Crystal & Symmetry & Case & Theory & Remark & Cell volume per atom [Å³/atom] & lab value \\
\hline
hexagonal Fe₃GaTi₂ & P6₃/mmc & - & DFT (PBE) & doubtful & 13.3 & - \\
hexagonal N₆NbTa₅ & P-6 & uniaxial strain ∥ [11-20]: +2.4% & LAK & - & 11.9 & - \\
monoclinic Co₆HfSi₆Zr₂ & C2/m & (100) plane strained biaxially by +3% & r2SCAN meta-GGA & - & 13.7 & - \\
In2MnFeO6 & P-6m2 & +1.5% biaxial strain in the (0001) plane & PET-OMat-S (machine-learned potential) & - & 12.4 & - \\
SnGe & P2 & - & AM05 & - & 22.6 & - \\
PtZn & R-3m & - & DFT (PBEsol) & - & 14.3 & PtZn (P4/mmm): volume = 14.40 Å³/atom (diffraction) \\
rhombohedral Li₂NbO₆Ta & R3 & - & PET-OMAD-S (machine-learned potential) & - & 10.5 & - \\
monoclinic hafnium orthosilicate & P2 & - & r2SCAN meta-GGA & - & 15.3 & HfSiO4 (I41/amd): volume = 10.73 Å³/atom (diffraction) \\
cubic PbTiO3 & Pm-3m & started as Pm-3m & DFT (PBEsol) & - & 12.1 & PbTiO3 (P4mm): volume = 12.63 Å³/atom (diffraction) \\
rhombohedral PZT 50/50 & R3m & (0001) plane strained biaxially by +1% & r2SCAN meta-GGA & - & 13.7 & - \\
cubic perovskite potassium cadmium fluoride & - & - & BLYP & - & 18.3 & KCdF3 (Pnma): volume = 16.13 Å³/atom (diffraction) \\
Cd2SSe & P-4m2 & - & CHGNet 0.3.0 (machine-learned potential) & - & 28.0 & - \\
trigonal CuO₂Zn & P3m1 & P = 10 GPa & PET-OMAD-S (machine-learned potential) & - & 10.8 & - \\
orthorhombic CSiSn₂ & Pmm2 & - & DFT (PBE) & - & 21.4 & - \\
tetragonal Hg₃Pb₂Te₅ & I-4m2 & - & PET-MAD-S 1.6 (machine-learned potential) & - & 40.0 & - \\
zinc-blende GaP & F-43m & - & DFT (PBEsol) & - & 20.1 & volume = 20.24 Å³/atom (diffraction) \\
orthorhombic CoFe₆Pd & Amm2 & - & DFT (PBEsol) & - & 11.7 & - \\
TaNbC2 & Imm2 & - & DFT (PBE) & - & 11.5 & - \\
rhombohedral rubidium hexafluoroarsenate & R-3 & P = 3 GPa & PBE+D3(BJ) & - & 14.5 & - \\
WZ aluminum arsenide & - & - & DFT-LDA & - & 22.4 & AlAs (F-43m): volume = 22.67 Å³/atom (diffraction) \\
tetragonal Ag₃I₂Na₃O₂ & P-4m2 & - & DFT (PBEsol) & - & 19.3 & - \\
B2 RuAl & Pm-3m & - & PET-MAD-S 1.6 (machine-learned potential) & - & 13.2 & volume = 13.39 Å³/atom (diffraction) \\
perovskite LaNiO₃ & R-3c & - & MACE-MPA-0 (machine-learned potential) & - & 11.9 & volume = 11.25 Å³/atom (diffraction) \\
tetragonal InLi₂Sb & P4/mmm & (001) plane strained biaxially by +2.4% & PET-OMat-S (machine-learned potential) & doubtful: it relaxed to a cell whose proportions differ from the given one's by over 8% & 20.5 & - \\